Computed values

Calculations on NiCu₂Al [R3m, rhombohedral] with MACE-MPA-0 (machine-learned potential) yield a G_H of 52.05 GPa, a VRH-averaged elastic modulus E of 138.2 GPa, an elastic tensor component C11 of 208.6 GPa, an elastic tensor component C12 of 92.98 GPa, an elastic tensor component C13 of 86.42 GPa and an elastic tensor component C33 of 258.2 GPa.
With PBE, we obtain for Pb₆SSe₅ [C2/m, monoclinic] (at 4 gigapascals) a calculated band gap E_g of 0.21 eV.
With PET-OMat-S (machine-learned potential), we obtain for Fe₂PdNi [P3m1, trigonal] (at 15 gigapascals) an average volume per atom of 11.1 A^3/atom.
Calculations on Y₂InN₃ [P3̄m1, trigonal] with PW91 (remark: doubtful) yield a m_h* (harmonic average over directions) of 0.562 m_e.
With LDA, we obtain for Si-III (+2% equibiaxial strain in (001), other strain components zero) an energy relative to the unstrained structure of 9.039 meV/atom and an average in-plane stress (tensile positive) of 4.035 GPa.
In experiments on unstrained NiPS3 (C2/m), the band gap is 1.6 eV. In experiments on unstrained NiPS3 (monoclinic layered honeycomb, C2/m), the ordered moment is 1.05 μB (for Ni, quoted from earlier experiment). Calculations on NiPS₃ [C2/m, monoclinic] (ε_biax = +0.75% in the (001) plane) with r2SCAN0 yield a calculated minimum vertical band gap of 4.234 eV and a maximum local spin moment of 1.645 μB.
With PBEsol, we obtain for rock-salt RbH [Fm-3m] (-0.75% biaxial strain in the (001) plane) a m_e* of 0.46 m_e.
With GW (G0W0@LDA), we obtain for InGaAlP₃ [P3m1, trigonal] a calculated minimum vertical band gap of 1.624 eV.
Calculations on HfMo₅CN₅ [P3m1, trigonal] with revTPSS yield a density of electronic states g(E) within roughly 0.4 eV on either side of the Fermi level of 0.404 states/eV per atom.
With AM05, we obtain for lacunar spinel Mo₄AlS₈ [F4̄3m, cubic] (at 1.5 gigapascals) (remark: doubtful: the smearing may have much effect on the result) a maximum local spin moment of 0.019 μB.
Calculations on Sn₂Pt₃Se₁₀ [P3̄m1, trigonal] with vdW-DF-C09 yield a density of electronic states g(E) within roughly 0.4 eV on either side of the Fermi level of 0.195 states/eV per atom.
With r²SCAN, we obtain for ordered Hf₀.₅Ti₀.₅NbO₄ [Pm, monoclinic] (at 4 gigapascals) a density of electronic states g(E) within roughly 0.4 eV on either side of the Fermi level of 0.426 states/eV per atom.
Calculations on TiAu [Pm3̄m, cubic] (cell parameters taken from TiZn) with PW91 (remark: doubtful) yield a total magnetic moment per atom of 0.37 μB/atom.
Calculations on AlBSb₂ [P3̄m1, trigonal] with PET-OMAD-S (machine-learned potential) (remark: doubtful: it includes the strain energy of another functional's geometry) yield a ΔE_f of 0.35 eV atom⁻¹.
With PBE+U, we obtain for pyrochlore Y₂Mn₂O₇ (↑↓↑↓ spin stacking of (001) planes) a maximum local spin moment of 3.041 μB.
Calculations on ordered TiSi₀.₇₅Ge₀.₂₅ [Fmmm, orthorhombic] with SCAN yield a density of electronic states g(E) within roughly 0.2 eV on either side of the Fermi level of 0.552 states/eV per atom.